DFT results

monoclinic GeLiO5Ta (C2/c) by DFT (r2SCAN) => average volume per atom 12.6 Å^3/atom [experiment: volume 12.59 Å³/atom (diffraction)]
triclinic Be8BiCd8P31Sn16 (P1) by r²SCANh => average volume per atom 22.7 Å^3/atom
rhombohedral CuN2Ti4 (R-3m) by DFT (r2SCAN) => average volume per atom 12.4 Å^3/atom
orthorhombic Cr2O8SnTe (Cmmm) by r²SCAN+U => average volume per atom 10.9 Å^3/atom
orthorhombic InTe3Y4 (Cmmm) by DFT (r2SCAN) => average volume per atom 29.8 Å^3/atom
monoclinic HfO6V2 (C2/m) by hybrid DFT (HSE06) => average volume per atom 13.6 Å^3/atom
tetragonal Ni4P2Ti (P42/mnm) by DFT (r2SCAN) => average volume per atom 11.5 Å^3/atom
scheelite-type calcium molybdenum oxide by r²SCAN+rVV10 => average volume per atom 12.7 Å^3/atom [experiment: volume 12.98 Å³/atom (diffraction)]
rhombohedral BiGe16LiO48Zn14 (R3), no spin by r²SCANh => average volume per atom 9.9 Å^3/atom
hexagonal GST147 by HSE06+D3 => average volume per atom 29.4 Å^3/atom
monoclinic Na2Sb3Te6 (C2/m) by r²SCAN+rVV10 => average volume per atom 32.5 Å^3/atom
monoclinic Nb2PtTe6 (C2/m) by r²SCAN+rVV10 => average volume per atom 27.3 Å^3/atom
PdCuZn3 (I4mm) by DFT (r2SCAN) => average volume per atom 13.4 Å^3/atom
orthorhombic Cr7Ho8O32W (I222) by r²SCAN+U => average volume per atom 13.1 Å^3/atom
rhombohedral In7P8PdS8Zn8 (R3m) by B3LYP => average volume per atom 23.6 Å^3/atom
orthorhombic Ni2Os (Immm) by DFT (r2SCAN) => average volume per atom 11.7 Å^3/atom
AgAlSnS4 (P4322) by r²SCANh => average volume per atom 20.6 Å^3/atom
Mg8CrPd40Sb7 (I4/mmm) by DFT (r2SCAN) => average volume per atom 16.8 Å^3/atom
orthorhombic MnOs (Pmma) by DFT (r2SCAN) => average volume per atom 13.4 Å^3/atom
hexagonal Br2HNp (P63/mmc) by r²SCAN+rVV10 => average volume per atom 23.7 Å^3/atom
triclinic N3SrW (P1) by DFT (r2SCAN) => average volume per atom 14.4 Å^3/atom
cubic HfIr2Mg (Fm-3m) by DFT (r2SCAN) => average volume per atom 16.0 Å^3/atom
Sr7RhRu8F48 (P1) by r²SCANh => average volume per atom 13.3 Å^3/atom
tetragonal ordered Mg0.2Zn0.8Te (I-4) by r²SCAN+rVV10 => average volume per atom 29.2 Å^3/atom